First-principles data

Within PBE+D3(BJ), monoclinic WMo2S6 (#8) is found to have an energy of formation of -1.00 eV/atom. Experiment gives the (110) surface of GaP (F-43m) an ionisation energy of 5.98 eV (single crystal, (110) face, 1x1 surface). Within rSCAN, a zinc-blende GaP(110) slab (#216) (13.5 Å thick layer) is found to have an ionization energy of 5.64 eV. Within DFT (PBE), trigonal Ti2NbMoN4 (#156) is found to have a lattice constant a of 2.898 Å and a lattice constant c of 11.18 Å. cubic ordered Mg0.25Cd0.75O (#221) was studied in PBE+D3(BJ) (remark: doubtful: it includes the strain energy of another functional's geometry), where its energy of mixing from MgO and CdO in the Fm-3m structure equals 94.53 meV/atom. a NiAs-type TiS(10-10) slab (8.3 Å thick layer) was studied in DFT (LDA), where its density of states within about 0.2 eV of the Fermi level equals 1.113 states/eV per atom. Within MACE-MPA-0 (machine-learned potential), orthorhombic ordered NbAl0.5Ga2.5 (#65) is found to have a shear modulus (Hill average) of 95.58 GPa, a Young's modulus (Hill average) of 235.4 GPa, a highest zone-centre vibration of the computed cell of 340.0 cm⁻¹, an energy of mixing from NbGa3 and NbAl3 in the I4/mmm structure of -1.236 meV/atom, a Poisson's ratio (Hill average) of 0.232 and a longitudinal speed of sound in a polycrystal of 6.066 km/s. trigonal Cs2LiGaF6 (#164) was studied in DFT (r2SCAN), where its static permittivity equals 7.6. an orthorhombic CoPt2Ni(110) slab (#47) (6.4 Å thick layer) was studied in DFT (PBEsol), where its mean distance to the nearest neighbour equals 2.570 Å, its distance between the film's outermost nuclei equals 4.263 Å and its shortest distance between two atoms equals 2.558 Å. Within MACE-MPA-0 (machine-learned potential), MgZnO2 (P-4m2) is found to have a shear modulus (Hill average) of 43.73 GPa, a Young's modulus (Hill average) of 117.0 GPa, an elastic constant C11 of 206.8 GPa, an elastic constant C12 of 60.47 GPa, an elastic constant C13 of 105.4 GPa and an elastic constant C33 of 131.3 GPa. an orthorhombic RuGeO4(010) slab (#65) (9.5 Å thick layer) was studied in DFT (PBEsol), where its surface energy equals 1.51 J/m2. Within DFT (r2SCAN), orthorhombic ordered Hf0.5Zr0.5H2 (#74) is found to have a density of states within about 0.4 eV of the Fermi level of 0.198 states/eV per atom. An atomically thin sheet of monoclinic TiSnS4 (#10) (4 ML) was studied in PBE+D3(BJ) (remark: doubtful), where its density of states within about 0.2 eV of the Fermi level equals 0.161 states/eV per atom. Within DFT (r2SCAN), MgZn2Cd3O6 (P3m1) (remark: doubtful: it includes the strain energy of another functional's geometry) is found to have an energy of formation of -1.55 eV/atom. Within Stillinger-Weber (force field), the (10-10) surface of Zn2SSe (P63mc) (10.3 Å film) is found to have a surface energy of 0.90 J/m2. Within DFT (PBE), In substituting for Ge in KAgGeF6 (F-43m) (1 in 4) is found to have a net spin moment of the cell of 1 μB and a largest spin moment on one atom of 0.225 μB. Experimentally, Ni2P (P-62m) has a = 5.864 Å (Fe2P type, annealed at 850 C, XRD) and a density of 7.33 g/cm³ (hexagonal). Ni2P (P-62m) was studied in DFT (PBEsol), where its lattice constant a equals 5.802 Å, its lattice constant c equals 3.324 Å, its density equals 7.627 g/cm³, its mean distance to the nearest neighbour equals 2.235 Å and its mean distance from P to its 9 nearest neighbours equals 2.321 Å. L12 Pd3Au was studied in SevenNet-l3i5 (machine-learned potential), where its elastic Debye temperature equals 246.6 K. In experiments on undoped HfO2 (monoclinic, P21/c), the band gap is 5.7 eV. N_O (3-fold site) in o-HfO2 (#29) (12.5% N substitution) was studied in AM05, where its calculated widest gap near the Fermi level equals 2.819 eV and its calculated gap between filled and empty levels equals 0.403 eV. Within DFT (PBE), a hexagonal CoPd(11-20) slab (#187) (6.6 Å thick layer) is found to have a density of states within about 0.2 eV of the Fermi level of 1.292 states/eV per atom, a spin polarisation near the Fermi level of -74.06 % and a largest spin moment on one atom of 2.011 μB. Experimentally, bulk InSe (P63/mmc) has a band gap of 1.34 eV (single crystal, 17 K, optical absorption edge). An atomically thin sheet of beta-InSe (2 ML) was studied in hybrid DFT (HSE06), where its calculated band gap equals 1.76 eV. O_N (next to 3 Si) in hexagonal ordered Ge1.5Si1.5N4 (#174) (site fraction 1/16) was studied in DFT (PBEsol), where its lattice constant a equals 7.924 Å, its lattice constant c equals 3.011 Å, its mean distance from the doped site to its 3 nearest neighbours equals 1.814 Å and its change in volume per atom equals 1.684 %. tetragonal CoCu (#123) was studied in DFT (LDA), where its net moment equals 0.79 μB/atom. trigonal ZnHgSTe (#156) was studied in Stillinger-Weber (force field), where its volume equals 26.6 Å³/atom. A slab model of the (110) surface of BaS (t ≈ 11 Å, outermost Ba atoms replaced with Pb) was studied in PW91, where its electron affinity equals 4.64 eV. a trigonal Al3P2As(11-20) slab (#156) (9.9 Å thick layer) was studied in RPBE+D3, where its ionization energy equals 5.48 eV. An atomically thin sheet of tetragonal CdTeMoO6 (#113) (1-layer) was studied in DFT (PBEsol), where its ionization energy equals 7.91 eV. Within r²SCAN+rVV10, beta-CoGa is found to have a density of states within about 0.2 eV of the Fermi level of 0.571 states/eV per atom and a mean Fermi velocity of 2.637 10⁵ m/s. Within DFT (LDA), a slab model of the (100) surface of IrPtSi2 (around 7 Å in thickness, indices relative to the ordered structure's axes) is found to have a density of states within about 0.2 eV of the Fermi level of 0.473 states/eV per atom. Within EAM (force field), the (11-20) surface of L11 NiCu (R-3m) (4.9 Å film) is found to have a surface energy of 2.81 J/m2. Within DFT (r2SCAN), In_Ga^{×} in orthorhombic In3GaPAs3 (#25) (relative to the pure elements, supercell of 32 atoms) (remark: doubtful: it includes the strain energy of another functional's geometry) is found to have a defect formation energy of 0.15 eV. an orthorhombic CdSb(010) slab (#61) (12.4 Å thick layer) was studied in DFT (r2SCAN), where its electron affinity equals 3.88 eV. V_Si^{×} (next to 2 Si, 3 Ti and 4 Zr) in monoclinic ordered Zr0.5Ti0.5Si (#11) (simulation box of 32 atoms) was studied in DFT (PBEsol), where its mean outward shift of the defect site's first shell of neighbours equals -0.019 Å and its largest shift of a host atom equals 0.106 Å.